First-principles data

| formula | space group | system | functional | result | measured |
|---|---|---|---|---|---|
| Cd₂P₃I | C2/c, no. 15 | Br replacing I, 1 of 6 replaced | HSE06 | theoretical widest gap near the Fermi level 1.797 eV; theoretical gap between filled and empty levels 1.797 eV | undoped Cd2P3I (C2/c): band gap = 1.74 eV (powder) |
| CuNi₅Ge₂ | Pbam, no. 55 | Bi replacing Ge, 1 of 8 replaced | r²SCAN | lattice constant a 5.049 Å; lattice constant b 10.12 Å; lattice constant c 3.615 Å; mean distance from the doped site to its 12 nearest neighbours 2.633 Å; change in volume per atom 3.025 % | - |
| Hf2TiTe6 | C2/m | - | rVV10 | density of states within about 0.2 eV of the Fermi level 0.346 states/eV per atom; shear modulus (Hill average) 12.24 GPa; Young's modulus (Hill average) 31.99 GPa; Poisson's ratio (Hill average) 0.306 | - |
| NiCoFeMn | P3m1, no. 156 | - | PET-OMat-S (machine-learned potential) | bulk modulus 149 GPa | - |